Ruddlesden-Popper Ca3Ti2O7 by HSE06+D3 => computed E_gap 4.13 eV; vs experiment: band gap = 3.94 eV (single crystal, 300 K, optical absorption)
ordered Ga0.75Al0.25Sb (P-43m) by DD-r2SCANH with spin-orbit coupling => computed E_gap 0.80 eV
ScTi2O5 (Cmcm) by r²SCAN => G 73 GPa, E 192 GPa
α-Bi2O2(SeO3) (Aem2) by r2SCAN+rVV10 => incompressibility 51 GPa
Li2Cu5Zn5 (C2/m) by r²SCAN => mass per unit volume 7.29 g/cc, decomposition energy (negative if stable) 43 meV/atom, cohesive energy per atom 2.60 eV/atom, N(EF) 0.26 per eV per atom
Co8N (Fm-3m) by r²SCAN => incompressibility 221 GPa
Y3Se4 (R3m) by r2SCAN, for the best-conducting or the mean polarisation (remark: above a zero of ε1 at 1.09 eV that is too damped to count) => energy of the first plasmon for the polarisation of highest conductivity or averaged over polarisations 11.24 eV
ScAsTe (P4/nmm) by r²SCAN => incompressibility 70 GPa
grossite CaAl4O7 by Boltzmann equation in the hybrid HSE06 => κC/(κP + κC) at 300 K (phonon BTE, HSE06) 7.15 %, lattice thermal conductivity anisotropy ratio κ_max/κ_min at 300 K (BTE, HSE06) 1.49, LTC in the most thermally resistive direction at 300 K from the phonon Boltzmann equation at the HSE06 level 8.21 W/m-K, mean relative phonon linewidth at 300 K (HSE06) 1.2 %, orientation-averaged phonon thermal conductivity at 300 K calculated with the HSE06 hybrid functional 9.79 W/m-K
monoclinic AlNbO4, temperature: 300 by Boltzmann equation in PET-OMAD, on a structure that the potential relaxed and DFT didn't => mean phonon thermal conductivity κph at 300 K from the Peierls-Boltzmann equation with a learned interatomic potential 14.90 W/m-K, maximum directional lattice thermal conductivity κ_lat at T = 300 K (BTE with MLIP force constants) 19.72 W/m-K, phonon thermal conductivity κph in the direction where it is lowest, from the Boltzmann equation with an ML potential at 300 K 11.63 W/m-K, max/min LTC anisotropy at 300 K (MLIP-BTE) 1.69, average isotopically pure lattice thermal conductivity at 300 K (BTE, machine-learning potential) 14.91 W/m-K, average fractional linewidth Γ/ω at T = 300 K from the phonon BTE with an ML potential 1.46 %; vs experiment: thermal conductivity = 2 W/(m K) (polycrystal, 90.6% dense, 298 K, laser flash with DSC heat capacity)
Rb4CdCl6 (R-3c) by r²SCAN => total magnetic moment per atom 0.00 μB per atom
Sc2MnH6 (Fm-3m), temperature: 300, mass of: H, mass: 16.0 by Boltzmann equation in r2SCAN, with H's mass set to 16 (remark: without scattering by electrons or spins; metallic, and in good metals electrons carry most of the heat; the lattice part leaves out scattering by electrons, so may be too high) => Tr(κph)/3 at T = 300 K from the phonon Boltzmann equation at the r2SCAN level, with one atomic species assigned a different mass 3.54 W/m-K, lattice thermal conductivity along the most conductive direction at 300 K (BTE, r2SCAN, atomic mass of one element changed) 3.54 W/m-K, lattice thermal conductivity along the least conductive direction at 300 K (BTE, r2SCAN, one element's atomic mass modified) 3.54 W/m-K, lattice thermal conductivity anisotropy κ_max/κ_min at 300 K with one element's mass changed (BTE, r2SCAN) 1.00, orientationally averaged lattice thermal conductivity κl at 300 K with monoisotopic elements and mass substitution on one species (Peierls–Boltzmann equation, r2SCAN) 3.55 W/m-K, lattice thermal conductivity along the a axis at 300 K from the Boltzmann transport equation in r2SCAN with the atomic mass of one element changed 3.54 W/m-K